| Formula | Space group | System | Theory | Result | experimental value |
|---|---|---|---|---|---|
| half-Heusler ScNiSb | - | ε_[001] = -2.4%, uniaxial | DFT (PBEsol) | wavenumber of the lowest-lying optical phonon at the Brillouin zone centre (negative if imaginary) 205.8 cm-1; orientation-averaged phonon thermal conductivity at 300 K 15.69 W/(m K); 300 K lattice thermal conductivity (LTC) transverse to the c axis 15.13 W/(m K); lattice thermal conductivity parallel to c (300 K) 16.82 W/(m K); κl,avg (300 K, no isotope scattering) 16.22 W/(m K) | unstrained ScNiSb (F-43m): thermal conductivity 8.1 W/(m K) (295 K, measured total) |
| Ru-Ir compound RuIr | P3̄m1 | - | DFT (PBEsol) | E_form -0.02 eV per atom | - |
| rock-salt ZrN | Fm-3m | at 10 GPa | DFT (PBEsol) | calculated VBM–CBM gap 0.00 eV | ZrN (NaCl type, Fm-3m) at ambient pressure: band gap 0 eV (a metal, no gap) |
| MgCd2Te3 | P3m1 | - | PET-OMAD-S (machine-learned potential) | G_VRH 11.83 GPa; Young's modulus E in the Hill approximation 32.19 GPa; C11 58.19 GPa; C12 30.58 GPa; C13 26.96 GPa; C33 61.15 GPa | - |